Computed values

crystal, symmetry, system, method, remark, result, experiment
L11 NiCu, R-3m, -, GGA-PBE, doubtful, density of states within about 0.2 eV of the Fermi energy 0.880 states/eV per atom; electron spin polarization in an energy window around EF -22.96 %, -
monoclinic Cs6ZnSnTe6, #8, -, PBE0@PBE, -, calculated Eg 2.65 eV, -
orthorhombic Ge2InSb3Se8, #21, -, GGA-PBEsol, -, ΔEf -0.20 eV per atom, -
tetragonal rubidium azide, #123, -, GGA-PBEsol, -, harmonic mean of the directional hole effective masses 2.077 m₀; arithmetic mean of the Voigt and Reuss shear moduli 6.04 GPa; Young's modulus E in the Hill approximation 16.51 GPa; stiffness matrix element C11 33.71 GPa; stiffness matrix element C12 7.10 GPa, -
ZrTi3N4, C2/m, -, MACE-MPA-0 (machine-learned potential), -, atomic volume 10.3 Å^3/atom, -
orthorhombic VPt2Si3, #26, -, r²SCAN, -, density of states within about 0.4 eV of the Fermi energy 0.294 states/eV per atom, -
hexagonal La3Au, #194, -, r²SCAN, doubtful: it includes the strain energy of another functional's geometry, ΔEf -0.31 eV per atom, -
monoclinic InGaAlN3, #8, +1.5% biaxial strain in the (001) plane, GGA-PBEsol, -, harmonic mean of the directional hole effective masses 0.419 m₀; E_strain 4.782 meV atom⁻¹; average of the two in-plane principal stresses (tension taken as positive) 4.192 GPa, -
monoclinic SnSi2, #8, -, GGA-PBE, doubtful: it includes the strain energy of another functional's geometry, ΔEf 0.16 eV per atom, -
TaNb3N4, P-6m2, +1.5% uniaxial strain along [0001], GGA-PBEsol, -, mean strain normal to the load axis -0.263 %, -
rhombohedral Mn2FeTe3, #167, -, GGA-PBE, -, total magnetic moment per atom 1.44 Bohr magnetons per atom, -
triclinic NaFeCrF6, #1, -, PBE+U, -, atomic volume 13.2 Å^3/atom, -
triclinic PdPtTe4O10, #2, -, rVV10, doubtful, harmonic mean of the directional hole effective masses 2.396 m₀, -
rhombohedral InAlO3, #155, +1.5% uniaxial strain along [1-100], GGA-PBEsol, doubtful, harmonic mean of the directional hole effective masses 1.652 m₀, -
orthorhombic Ti2RuIrO8, #35, -3% uniaxial strain along [010], GGA-PBE, -, atomic volume 10.6 Å^3/atom, -
WC-type molybdenum monocarbide, -, -, LDA, without LO-TO splitting, top zone-centre optical mode 632 cm^-1, -
monoclinic ZnIn4GeN6, #8, -, optB88-vdW, -, atomic volume 14.7 Å^3/atom, -
Nd3Co3Ga, Cmcm, -, GGA-PBE, -, lattice parameter a 4.237 Å; b 10.26 Å; c lattice constant 13.17 Å, -
monoclinic Ni3Au3Sn2, #6, -, GGA-PBEsol, -, ΔEf -0.08 eV per atom, -
WMoO6, P21/m, +3% biaxial strain in the (001) plane, rev-vdW-DF2, doubtful, E_strain 18.32 meV atom⁻¹, -
PdO8ICl, R3, -, r²SCAN+rVV10, -, volumetric mass density 4.208 g/cm^3; mean nearest-neighbour (NN) spacing 1.666 Å; lattice parameter a 5.030 Å; c lattice constant 21.44 Å; average of the 6 shortest interatomic distances from the Pd site 2.176 Å, -
alpha-Sn, Fd-3m, -, r²SCAN, -, atomic volume 35.4 Å^3/atom, volume = 34.19 Å³/atom (diffraction)
cubic PtCd2, #225, -, rSCAN, -, ΔEf -0.28 eV per atom, -
hexagonal chromium disilicide, -, +1.2% uniaxial strain along [0001], GW (G0W0 from PBE), -, calculated minimum vertical band gap 0.724 eV, unstrained CrSi2 (P6222): smallest direct gap = 0.67 eV (optical absorption)
cadmium chloride, -, nanosheet, HSE06, -, calculated minimum vertical band gap 5.525 eV, -
K5NCl2, P4/mmm, -, revPBE, -, ΔEf -0.74 eV per atom, -
tetragonal Ba2ZrSnO6, #123, +3% uniaxial strain along [001], GGA-PBEsol, -, atomic volume 14.6 Å^3/atom, -
Fe2Ru3Ni3, Pmmm, -2.4% uniaxial strain along [010], GGA-PBEsol, -, lattice parameter a 3.607 Å; b 3.528 Å; c lattice constant 7.338 Å; volumetric mass density 10.51 g/cm^3; mean nearest-neighbour (NN) spacing 2.523 Å; min. Ni–1NN distance 2.523 Å, -
wurtzite cadmium sulfide, -, +1.2% biaxial strain in the (0001) plane, PET-MAD-S 1.6+D3(BJ) (machine-learned potential), -, atomic volume 25.2 Å^3/atom, unstrained CdS (P63mc): volume = 25.12 Å³/atom (diffraction)
monoclinic ordered W0.25Mo0.75SeTe, #6, +1.5% biaxial strain in the (001) plane, rev-vdW-DF2, -, calculated Eg 0.52 eV, -
tetragonal SrPd2As2, #139, at 2 GPa, LDA, -, calculated Eg 0.00 eV, "SrPd2As2 (I4/mmm) at ambient pressure: band gap = 0 eV (a metal, no gap)"
tetragonal HfVO4, #115, -, PET-OMat-S (machine-learned potential), without LO-TO splitting, top zone-centre optical mode 670 cm^-1, -